Simulation summary

PdPtTe₂Se₂ [Pm], ε = +2.4% along [010], all other strain components zero; PBEsol; D(E) averaged from about 0.2 eV below to about 0.2 eV above E_F: 0.410 states/eV per atom; total energy per atom referenced to zero strain: 5.874 meV per atom; axial stress under uniaxial loading (tensile positive): 3.605 GPa
TaNb2N3 [C2/m], at 5 GPa; PBE; longest N–X distance (X = first-shell neighbor): 2.278 Å; relative volume change: -1.552 %
HfZrBa₂O₆ [Fm3̄m]; HSE06@PBE; calculated minimum direct energy gap: 5.127 eV
C40 TaSi2 [P6422]; r2SCAN; volume per atom: 14.4 Å³ per atom [expt.: volume 14.47 Å³/atom (diffraction)]
Fe7Ru [P-6m2]; PET-OMat-S (machine-learned potential); volume per atom: 10.8 Å³ per atom
CoRu [Pm-3m]; PBE (remark: without LO-TO splitting); ω_max(Γ): 207 1/cm
NbW₃S₇Se [P3m1]; LDA; D(E) averaged from about 0.4 eV below to about 0.4 eV above E_F: 0.211 states/eV per atom
ScRuGe [P-62m], -1.2% biaxial strain in the (0001) plane; LAK (remark: doubtful); total energy per atom referenced to zero strain: 4.303 meV per atom